Calculated properties

CuSb3Zr2 [P-4m2] / r2SCAN meta-GGA / average volume per atom: 22.2 Å³ per atom [experiment: volume 22.51 Å³/atom (diffraction)]
AgPdY2 [Fm-3m] / r2SCAN-L / average volume per atom: 22.7 Å³ per atom
C6H6INO [P2_1], at 0.5 GPa / PET-OMAD-S+D3(BJ) (machine-learned potential) / average volume per atom: 10.1 Å³ per atom
KCdFBrCl [Pm], Pm order with 57% unlike pairs / DFT (PBEsol) / average volume per atom: 26.7 Å³ per atom